DFT results

Task: estimate the LDA result for perovskite SrIrO$_{3}$ (remark: doubtful: it includes the strain energy of another functional's geometry).
Answer: formation energy -2.07 eV per atom

Task: estimate the PBEsol result for the (001) facet of Au$_{3}$O$_{4}$ (space group P2$_{1}$/c, No. 14) (8.1 Å film).
Answer: density of states within about 0.2 eV of the Fermi level 0.913 states/eV per atom

Q: What does PBEsol give for TiWSi$_{4}$ (space group C2/m, No. 12)?
A: The volume is 14.0 Å³ per atom.

Q: What does HSE06 give for Pb substituting for Sn in Ag2ZnSnS4 (space group I-4) (1 in 4)?
A: The computed gap between filled and empty levels is 1.177 eV.

Q: What does HSE06 give for $\mathrm{K_{Ra}}$ in RaAs$_{3}$ (space group C2/m, No. 12) (1 in 8)?
A: The density of states within about 0.4 eV of the Fermi level is 0.101 states/eV per atom.

Q: What does r²SCAN+SOC give for the (100) facet of Hf$_{2}$Ta$_{3}$VC$_{6}$ (space group C2/m, No. 12) (4.7 Å film)?
A: The computed band gap is 0.00 eV.

Q: What does r2SCAN give for Cu4CrFeSn2S8 (space group I-4m2)?
A: The density of states within about 0.4 eV of the Fermi level is 0.265 states/eV per atom, the spin polarisation near the Fermi level is 34.32 % and the energy of mixing from Cu2FeSnS4 and Cu2CrSnS4 in the P-42m structure is 0.556 meV/atom.

Q: What does LDA give for $\mathrm{I_{Se}}$ in skippenite (Bi$_{2}$Se$_{2}$Te) (space group R-3m, No. 166) (1 in 14)?
A: The computed widest gap near the Fermi level is 0.715 eV and the computed gap between filled and empty levels is 0.000 eV.
In experiments on undoped Bi2Se2Te (alloy, R-3m), the band gap is 0.25 eV (ARPES at 10-80 K).

Task: estimate the HISS result for the (100) facet of BaSrGe$_{3}$ (space group Cmcm, No. 63) (9.7 Å film).
Answer: work function 3.11 eV

Q: What does r2SCAN give for $\mathrm{V_{Pt}}^{0}$ in RhPt (space group I4$_{1}$/amd, No. 141) (32-atom cell, Pt-rich)?
A: The formation energy is 1.38 eV.

Q: What does r²SCAN+D3(BJ) give for ordered Hf$_{0.25}$Zr$_{0.75}$S$_{1.5}$Se$_{0.5}$ (space group P1, No. 1)?
A: The lattice constant a is 3.689 Å, the lattice constant b is 6.384 Å and the lattice constant c is 12.47 Å.

Task: estimate the LDA result for VMoSb$_{4}$ (space group Cm, No. 8).
Answer: density of states within about 0.4 eV of the Fermi level 0.551 states/eV per atom

Q: What does optB86b-vdW give for $\mathrm{Ti_{V}}$ in vanadium(II) sulfide (VS) (space group P-6m2, No. 187) (1 in 18)?
A: The density of states within about 0.4 eV of the Fermi level is 0.732 states/eV per atom.

Q: What does r2SCAN give for $\mathrm{Si_{P}}$ in Sn$_{3}$PO$_{4}$F$_{3}$ (space group R3, No. 146) (1 in 4)?
A: The substitution energy is 0.77 eV.

Task: estimate the HLE16 result for the (010) facet of CuBSe$_{2}$ (space group Pna2$_{1}$, No. 33) (11.0 Å film).
Answer: ionization potential 6.71 eV

Task: estimate the PBEsol result for $\mathrm{V_{As}}^{0}$ in LiMnAs (space group P4/nmm, No. 129) (24-atom cell, from the pure elements).
Answer: formation energy 3.49 eV

Q: What does HSE03 give for Sc$_{5}$Pd$_{4}$Si$_{6}$ (space group Immm, No. 71)?
A: The density of states within about 0.4 eV of the Fermi level is 0.239 states/eV per atom.

Task: estimate the HSE06 result for a sheet of MgPSe3.
Answer: ionization potential 6.58 eV

Task: estimate the r2SCAN result for Y$_{3}$PdZn$_{3}$Si$_{2}$ (space group P-62m, No. 189).
Answer: formation energy -0.76 eV per atom

Task: estimate the BEEF-vdW result for $\mathrm{C_{i}}^{0}$ in La$_{2}$ZnSi (space group P2$_{1}$/m, No. 11) (32-atom cell, from the pure elements) (remark: doubtful: it includes the strain energy of another functional's geometry).
Answer: formation energy 0.51 eV

Q: What does r²SCAN+D3(BJ) give for substitutional P on the Se site (PSe) (site 4 of 4) in ReMo$_3$Se$_8$ (space group Imm2) (substituted fraction x = 1/16)?
A: The lattice constant a is 3.294 Å, the lattice constant b is 25.90 Å, the lattice constant c is 5.685 Å, the mean distance from the doped site to its 3 nearest neighbours is 2.399 Å and the change in volume per atom is -0.925 %.

Task: estimate the HSE06 result for LaYMg$_{4}$Cd$_{2}$ (space group P4/mmm, No. 123).
Answer: computed band gap 0.00 eV

Task: estimate the r2SCAN result for Nb$_{3}$Ir$_{5}$ (space group Amm2, No. 38).
Answer: volume 15.4 Å³ per atom

Q: What does PBEsol give for the (110) facet of In$_{3}$Ga$_{2}$Sn$_{2}$ (space group C2/m, No. 12) (9.1 Å film)?
A: The density of states within about 0.2 eV of the Fermi level is 0.411 states/eV per atom.